Calculations on Mn₃NiAs₂O₉ (space group C2) with PBE+U yield a net spin moment of 0.00 Bohr magnetons per atom.

With Stillinger-Weber (force field), we obtain for HgZnSe2 (space group R3m) a volume per atom of 25.3 A^3/atom.

Calculations on a sheet of CuS (on the lattice of FeS) with GGA-PBEsol yield an average nearest-neighbor distance ⟨dNN⟩ of 2.293 Å, a separation of the outermost nuclei along the surface normal of 2.899 Å and an average Cu-site bond length (4 nearest neighbors) of 2.293 Å.

Calculations on Mg₂ScTa (space group Pmm2) (+2.4% biaxial strain in the (001) plane) with LDA yield a volume per atom of 19.9 A^3/atom.

With GGA-PBE, we obtain for RuCoPdSi₆ (space group I4mm) (+3.6% biaxial strain in the (110) plane, other dimensions held) a calculated energy gap of 0.00 eV.

Calculations on Na2FeF5 (space group C2/c) with PBE+U yield a volume per atom of 14.0 A^3/atom.

Calculations on CsAlSiO4 (space group Pna21) (+3.6% shear strain between [010] and [001]) with GGA-PBEsol yield an average nearest-neighbor distance ⟨dNN⟩ of 1.853 Å, a distance from aluminum to the closest atom in its first coordination shell of 1.741 Å and a largest Al–ligand distance in the first coordination shell of 1.776 Å.

Calculations on ordered Mg₀.₂Zn₀.₈S₀.₈Se₀.₂ (space group R3m) (+0.75% biaxial strain in the (10-10) plane) with GGA-PBEsol yield a c lattice constant of 47.89 Å, a crystallographic density Dx of 3.962 g/cm³, an average nearest-neighbor distance ⟨dNN⟩ of 2.350 Å, a distance from selenium to the closest atom in its first coordination shell of 2.410 Å, a largest Se–ligand distance in the first coordination shell of 2.447 Å and an ε⊥ (normal to the (10-10) plane) of -0.640 %.

With revPBE, we obtain for dicopper oxide (Cu₂O) (space group Pn-3m) (remark: without LO-TO splitting) a highest optical phonon frequency at Γ of 588 cm-1. When it is measured, the highest zone-centre phonon is 605 cm⁻¹ (cuprite, single crystal, infrared reflectance with Kramers-Kronig transformation).

Calculations on NbZr₃O₈ (space group Pmm2) with SevenNet-0 (machine-learned potential) yield a Hill shear modulus of 46.05 GPa, a Hill-averaged Young's modulus of 124.6 GPa, a Voigt-Reuss-Hill Poisson ratio ν_VRH of 0.353, a longitudinal sound velocity vl (polycrystalline) of 5.858 km/s, a transverse elastic wave velocity in the polycrystal of 2.791 km/s and a θD from elastic constants of 413.2 K.

Calculations on LaRu₃Si₂ (space group P6/mmm) (-1.5% uniaxial strain along [0001]) with GGA-PBE (remark: without LO-TO splitting) yield a highest optical phonon frequency at Γ of 414 cm-1.

With r2SCAN+D3(BJ)-ATM, we obtain for cubic diamond (carbon) (+3% biaxial strain in the (001) plane, other dimensions held) an εs of 5.9. Measurements on unstrained C (diamond, Fd-3m) find a static permittivity of 5.68.

With optB88-vdW, we obtain for SnTiTe4 (space group P-3m1) (remark: doubtful: it includes the strain energy of another functional's geometry) a formation energy per atom of -0.37 eV/atom.

Calculations on SnSi7 (space group R3) with PET-OMAD-S (machine-learned potential) yield a volume per atom of 19.1 A^3/atom.

Calculations on ordered Zr₀.₅Ti₀.₅Se₂ (space group Cmmm) with WC yield a volume per atom of 24.0 A^3/atom. As measured, Zr0.5Ti0.5Se2 (P2/m) has a volume of 23.13 Å³/atom (diffraction).

Calculations on silicon(IV) selenide (SiSe₂) (space group I-42d) (on the lattice of SiS2) with GGA-PBEsol yield an average nearest-neighbor distance ⟨dNN⟩ of 2.264 Å and an average Se-site bond length (2 nearest neighbors) of 2.264 Å.

With GGA-PBE, we obtain for a sheet of CrBi2S2Te2 a lattice parameter a of 4.125 Å, an average nearest-neighbor distance ⟨dNN⟩ of 2.804 Å, a separation of the outermost nuclei along the surface normal of 10.15 Å, a distance from bismuth to the closest atom in its first coordination shell of 2.739 Å and a largest Bi–ligand distance in the first coordination shell of 3.075 Å.

Calculations on rhombohedral perovskite BiAlO₃ (-1% biaxial strain in the (0001) plane) with RPBE yield an orientationally averaged effective hole mass (harmonic average) of 1.465 m_e.

Calculations on Co₂PF (space group R-3m) (at 6 GPa) with GGA-PBEsol yield a lattice parameter a of 2.638 Å, a c lattice constant of 19.41 Å, a crystallographic density Dx of 7.149 g/cm³, an average nearest-neighbor distance ⟨dNN⟩ of 2.197 Å, a distance from phosphorus to the closest atom in its first coordination shell of 2.171 Å and a largest P–ligand distance in the first coordination shell of 2.171 Å.

With GGA-PBEsol, we obtain for BaSr₂Sn₃O₉ (space group P4/mmm) (+1.6% biaxial strain in the (001) plane, other dimensions held) an average nearest-neighbor distance ⟨dNN⟩ of 2.224 Å, a distance from strontium to the closest atom in its first coordination shell of 2.885 Å and a largest Sr–ligand distance in the first coordination shell of 2.934 Å.

Calculations on lead sulphide (PbS) (space group Fm-3m) (on the lattice of PbSe) with vdW-DF-cx yield a Voigt-Reuss-Hill Poisson ratio ν_VRH of 0.208, a longitudinal sound velocity vl (polycrystalline) of 3.304 km/s, a transverse elastic wave velocity in the polycrystal of 2.007 km/s and a θD from elastic constants of 213.8 K. When unstrained PbS (Fm-3m) is measured, the Poisson's ratio is 0.28 (300 K, ultrasonic pulse-echo), the longitudinal speed of sound is 3450 m/s (300 K, ultrasonic pulse-echo) and the transverse speed of sound is 1900 m/s (300 K, ultrasonic pulse-echo). When unstrained PbS (cubic, Fm-3m) is measured, the Debye temperature is 227 K (single crystal).

With GGA-PBEsol, we obtain for Ca₃ZrCAs₂ (space group P-6m2) a formation energy per atom of -0.50 eV/atom.

With PET-OMat-S (machine-learned potential), we obtain for LaB6 (space group Pm-3m) (+1.5% shear strain between [110] and [001]) a strain-induced change in total energy of 0.534 meV atom⁻¹ and a shear stress of 1.161 GPa.

With HSE06@PBE, we obtain for MgCdSn2O6 (space group R3) (-2% biaxial strain in the (0001) plane) a calculated minimum direct band gap of 3.360 eV.

With PW91, we obtain for Ni₄AgCuSn₂ (space group R-3m) a formation energy per atom of -0.03 eV/atom.

Calculations on ordered In₀.₅Al₀.₅As (space group Pmn2₁) with SevenNet-l3i5+D3(BJ) (machine-learned potential) yield a volume per atom of 25.5 A^3/atom.

Calculations on rhombohedral BaTiO3 (space group R3m) (+1.5% biaxial strain in the (0001) plane) with HSE yield a calculated minimum direct band gap of 4.674 eV. When unstrained BaTiO3 (P4mm) is measured, the smallest direct gap is 3.05 eV (298 K, optical absorption).

Calculations on BAl₃N₂P₂ (space group Pm) with GGA-PBE yield a volume per atom of 13.3 A^3/atom.

Calculations on AlBP₂ (space group P3m1) with GGA-PBEsol yield a formation energy per atom of -0.20 eV/atom.

Calculations on ordered BaZr₀.₅Ti₀.₅O₃ (space group Fm-3m) (+0.5% biaxial strain in the (001) plane) with GGA-PBEsol yield a lowest q = 0 optical phonon frequency ν_opt (minus sign if imaginary) of 108.2 cm-1, a mean clamped-ion dielectric constant of 5.692, a long-wavelength index of refraction (isotropic average) of 2.386 and a double refraction (ne − no) of 0.005.

Calculations on Pt4GeSi3 (space group Pm) with MACE-MPA-0 (machine-learned potential) yield a lowest q = 0 optical phonon frequency ν_opt (minus sign if imaginary) of 21.74 cm-1.

Calculations on wurtzite AlP (space group P63mc) with r²SCAN yield a volume per atom of 20.5 A^3/atom.